Simulation summary

- AuRhSb2Ta12 (space group #25): SevenNet-l3i5 (machine-learned potential) shear sound speed (polycrystalline) 1.754 km s⁻¹, θ_D from the mean sound velocity 224.2 K
- Bi2Ge3O9 (space group #176): r²SCAN lattice parameter along the a axis 7.002 angstrom, unit cell dimension c 9.903 angstrom; vs experiment: a = 7.006, c = 9.786 Å (diffraction)
- chalcopyrite CuGaTe2 (space group #122), lead substituting for copper, 1 in 8: r²SCAN lattice parameter along the a axis 6.137 angstrom, unit cell dimension c 12.23 angstrom, mean dopant–neighbour distance over the 4 closest atoms 3.049 angstrom, relative change in mean atomic volume 5.294 %
- CsAgSnCl6 (space group P312): MACE-MPA-0 (machine-learned potential) (remark: without LO-TO splitting) ω_max(Γ) 286 cm⁻¹
- Ag2Cl4CuLi (space group #121): r²SCAN onset of the high-absorption region (α ≥ 10/μm) 4.582 eV, reflectance R at λ = 589 nm 10.49 %, n(589 nm) 1.952, optical constant k at λ = 589 nm 0.095, n(193 nm) 2.241, optical constant k at λ = 193 nm 0.497
- ZrMo2VS8 (space group Pmm2), Te substituting for S (next to 2 Mo and 1 V), 1 in 16: rVV10 average DOS within approximately ±0.4 eV of the Fermi level 0.593 states/eV per atom
- Al2O7Si2 (space group #14), (0 1 0) face, 14.0 Å film: r²SCAN calculated E_gap 5.06 eV
- Br4HgLi2 (space group #111), antimony substituting for mercury, 1 in 4: r²SCAN ΔE_sub 1.84 eV
- Fe2MoPt3 (space group #123), (1 1 0) face, 3.8 Å film: HSE spin polarisation in the vicinity of the Fermi level -31.66 %, maximum local spin moment 3.596 μB
- Ga6La (space group #125): GGA-PBEsol lattice parameter along the a axis 5.974 angstrom, unit cell dimension c 7.679 angstrom, theoretical density 6.752 g/cm3, avg. NN distance r_NN 2.582 angstrom, smallest interatomic separation 2.485 angstrom; vs experiment: a = 6.104, c = 7.705 Å (X-ray diffraction)
- ZrGaAl2 (space group P4/mmm), neutral Zr interstitial, 32-atom cell, from the pure elements: r²SCAN (remark: doubtful) formation enthalpy 2.29 eV
- Al3Y3Zn2 (space group #63), neutral interstitial yttrium, 48-atom cell: r²SCAN largest displacement of a host atom 0.678 angstrom